Calculated properties

Formula	Space group	System	Method	Remark	Result	measured
TiPdGe	P-62m	-1% uniaxial strain along [11-20]	PBEsol	without LO-TO splitting	highest zone-center phonon 269 cm-1	-
Cs₂PbClI₂Br₃	Fmm2	-	r²SCAN	doubtful: the cell and its end members may not have kept one structure	energy of mixing from Cs2PbClBr5 and Cs2PbClI5 in the I4mm structure 2.529 meV/atom	-
rock-salt ZnTe	Fm-3m	-	HSE06	-	theoretical band gap 0.0 eV	ZnTe (zincblende, F-43m): band gap = 2.3 eV
VSi	Pnma	on the lattice of TiSi	HSE06	-	lowest optical phonon at the zone centre (negative if imaginary) 160.5 cm⁻¹	-
SnS₂ (stannic sulfide)	R3̄m	-	HSE06	-	theoretical smallest direct gap 2.182 eV	SnS2 (CdI2 type (C6), P-3m1): smallest direct gap = 2.88 eV (direct transition, optical absorption)
Zn3AsCl2I	Pm	-	PBEsol	-	hole mass (harmonic mean over directions) 0.293 m_e; shear modulus (Hill average) 13.74 GPa; Young's modulus (Hill average) 35.26 GPa; Poisson's ratio (Hill average) 0.283; longitudinal speed of sound in a polycrystal 3.300 km/s	-
La2ScSnN	P4/mmm	-	PBEsol	-	volume 23 Å³/atom	-
NaKCd₂As₂	P4mm	-	r²SCAN	-	theoretical band gap 0.4 eV	-
Ag2SbS3	Imm2	-	LDA	-	bulk modulus 44 GPa	-
AgBiF₄	I4₁/amd	-	SevenNet-l3i5 (machine-learned potential)	without LO-TO splitting	highest zone-center phonon 369 cm-1	-
TaAu	Cmcm	-	HSE06	-	formation energy 0.0 eV/atom	-
AuBr₃ (auric bromide)	R3̄m	-	PBEsol	-	volume 29 Å³/atom	AuBr3 (P21/c): volume = 30.66 Å³/atom (diffraction)
Rb₂SrCd₂S₄	C2/m	+1% biaxial strain in the (001) plane	PBEsol	-	theoretical smallest direct gap 1.640 eV	-
BeHgGe₂As₄	I4̄2m	-	vdW-DF3-opt2	doubtful: it includes the strain energy of another functional's geometry	formation energy 0.0 eV/atom	-
SbTe₅	P2/m	-	LDA	without LO-TO splitting	highest zone-center phonon 144 cm-1	-
NbRh₂Hg	I4/mmm	-	BEEF-vdW	-	formation energy -0.2 eV/atom	-